According to r2SCAN, orthorhombic AgSnTlS<sub>3</sub> (No. 63) ((001) biaxial strain, ε = -1.6%) has a V/N of 23.5 Å3/atom.
At the PBEsol level, orthorhombic Ti<sub>6</sub>RhCu (No. 65) shows a D(E) averaged from about 0.4 eV below to about 0.4 eV above E<sub>F</sub> of 1.106 states/eV per atom and an energy relative to the I4/mmm ordering of 8.823 meV/atom.
At the PET-OMat-S (machine-learned potential) level, rhombohedral Ti<sub>7</sub>Ni<sub>6</sub> (No. 166) shows an incompressibility of 146 GPa.
At the HSE06 level, triclinic BaLaZnNbO<sub>6</sub> (No. 1) (uniaxial strain ε = -3% along [001]) shows a calculated lowest direct band-gap energy E<sub>dir</sub> of 4.869 eV.
At the r2SCAN level, rhombohedral ZnPb<sub>3</sub>Se<sub>2</sub>Te<sub>2</sub> (No. 160) shows a conduction-band effective mass of 0.20 m_e.
At the HSE06 level, Mg3SiO (Imma) (remark: doubtful) shows a calculated lowest direct band-gap energy E<sub>dir</sub> of 0.246 eV.
At the PET-MAD-S 1.6 (machine-learned potential) level, orthorhombic Nb<sub>4</sub>Ru<sub>4</sub>CN<sub>3</sub> (No. 25) shows a V/N of 12.0 Å3/atom.
At the r2SCAN level, hexagonal CsAcS<sub>2</sub> (No. 194) shows an incompressibility of 36 GPa.
According to PET-OMat-S (machine-learned potential), L21 MnNi<sub>2</sub>Sb (uniaxial strain ε = +2% along [001]) has a V/N of 13.9 Å3/atom. Experimentally, unstrained MnNi2Sb (Fm-3m) has a volume of 13.50 Å³/atom (diffraction).
At the HSE06 level, cubic CsRbCdNiF<sub>6</sub> (No. 216) ((001)-layered antiferromagnetic order) shows a largest local magnetic moment (spin contribution) of 1.802 μB.
According to SCAN+rVV10, trigonal Hf<sub>3</sub>TiC<sub>2</sub>S<sub>2</sub> (No. 164) (remark: doubtful: it includes the strain energy of another functional's geometry) has a formation energy per atom of -1.52 eV per atom.
According to HSE06, Ga4B3As7 (R3m) (-2% biaxial strain in the (0001) plane) has a V/N of 18.1 Å3/atom.
According to MS-B86bl, tetragonal Mn<sub>2</sub>HgGa (No. 123) (constrained to the Mn<sub>2</sub>ZnGa lattice) has a net magnetic moment μ of 1.32 Bohr magnetons per atom.
At the PBEsol level, TiCo (Pm-3m) (-1.2% uniaxial strain along [111]) (remark: doubtful) shows a net magnetic moment μ of 0.33 Bohr magnetons per atom.
According to r2SCAN+D3(BJ), beta-V<sub>2</sub>O<sub>5</sub> (uniaxial strain ε = +3% along [010]) has a cell length a of 6.209 angstrom, a cell length b of 3.655 angstrom, a c-axis length of 6.900 angstrom, a ρ<sub>calc</sub> of 3.857 g/cm³, a mean nearest-neighbour distance of 1.710 angstrom and a shortest O–neighbor distance in the first coordination shell of 1.576 angstrom. In experiments on V2O5 (beta, monoclinic high-pressure polymorph, P21/m), a = 7.114 Å (powder, crystal structure data from earlier work, on the paper's own axes). In experiments on unstrained V2O5 (orthorhombic, Pmmn), the density is 3.36 g/cm³.
According to rev-vdW-DF2, trigonal HgGeSe (No. 156) has a formation energy per atom of -0.12 eV per atom.